compound; symmetry; system; method; remark; calculated bandgap [eV]; experimental value
KHTe; P1; -; HISS; doubtful; 1.25; -
lutetium tantalate; Cmc2_1, #36; -; r2SCAN; -; 4.04; -
GaMgPd2; P4/mmm, #123; -; HSE12s; -; 0.00; -
AsB4P2Sb; Pmm2, #25; -; HSE06; -; 1.34; -
NaLi2AsBr6; R-3; -; GAM; -; 3.10; -
In3AlP2As2; Amm2; -; LDA; -; 0.33; -
O2RbSc; P6_3/mmc, #194; -; evGW0@PBEsol; -; 5.81; -
wurtzite aluminum phosphide; -; (0001) biaxial strain, ε∥ = +1.6%, ε⊥ = 0; HSE06; -; 2.67; unstrained AlP (F-43m): band gap = 2.45 eV (300 K, indirect absorption edge)
AgSe2Y; Pmm2, #25; -; PBE0; doubtful: the step to a band edge, which was taken from another method's bands, may not hold here; 1.32; -
GaNb2Ti; P4_2/mmc, #131; in the unit cell of TiNb2Sn; HSE06; -; 0.00; -
Au2MgSc; Fm-3m, #225; -; r2SCAN; -; 0.00; -
antiperovskite Ca3OSn; -; (111) biaxial strain, ε∥ = +1.5%, ε⊥ = 0; HSE06; -; 0.43; -
Sn3Se4Te2; P3m1; at 2 GPa; MS-PBEl; -; 0.00; -
AgPd2Zn; Fm-3m, #225; P = 8 GPa; PBEsol; -; 0.00; -
HfN4Nb2Ta; Pmm2, #25; -; WC; -; 0.00; -
ordered Cs0.5Rb0.5Au; P4/mmm, #123; -; HSE06; -; 0.74; -